Compound  Space group  Functional  Bulk modulus K [GPa]  observed
Mn$_4$Zr$_3$Si$_4$  Immm, no. 71  DFT-r2SCAN  124  -
CrLaSb$_3$  Pbcm, no. 57  r2SCAN+rVV10  67  bulk modulus = 79.8 GPa (orthorhombic Pbcm, 300 K, synchrotron powder XRD in diamond anvil cell)
Sn$_8$CoLa$_4$  Pmm2, no. 25  DFT-r2SCAN  56  -
Ni$_5$SbSe$_2$  I4/mmm, no. 139  r2SCAN+rVV10  58  -